DFT results

We ran DFT (LDA) on SnGeSe3 (R-3, no. 148) and found that its E_form is -0.2 eV/atom. We ran PET-OMat-S (machine-learned potential) on Ba2NiGe (R3m, no. 160) and found that its E_form is -0.4 eV/atom. We ran DFT-r2SCAN on Mg2AuAg (Fm-3m, no. 225) and found that its E_form is -0.4 eV/atom. We ran DFT-HSE06 on Ta2IrCo3 (R-3m, no. 166) (remark: doubtful: the cells may be in different spin or electronic states, so their differences needn't come from the stated change) and found that its E_form is -0.3 eV/atom. When YCuTeS (Cm, no. 8) is calculated with PET-MAD-S 1.6 (machine-learned potential), the E_form is -1.3 eV/atom. We ran DFT (LDA) on NaAgAl2S2Te2 (C2) and found that its E_form is -0.8 eV/atom. When HfSc2B6 (P6/mmm, no. 191) is calculated with DFT-r2SCAN, the E_form is -1.0 eV/atom. When Mg2Y (Fd-3m) is calculated with DFT-PBEsol, the E_form is -0.1 eV/atom. When Mg2Y (P63/mmc) is measured, the formation enthalpy is -36.01 kJ/mol (calorimetry).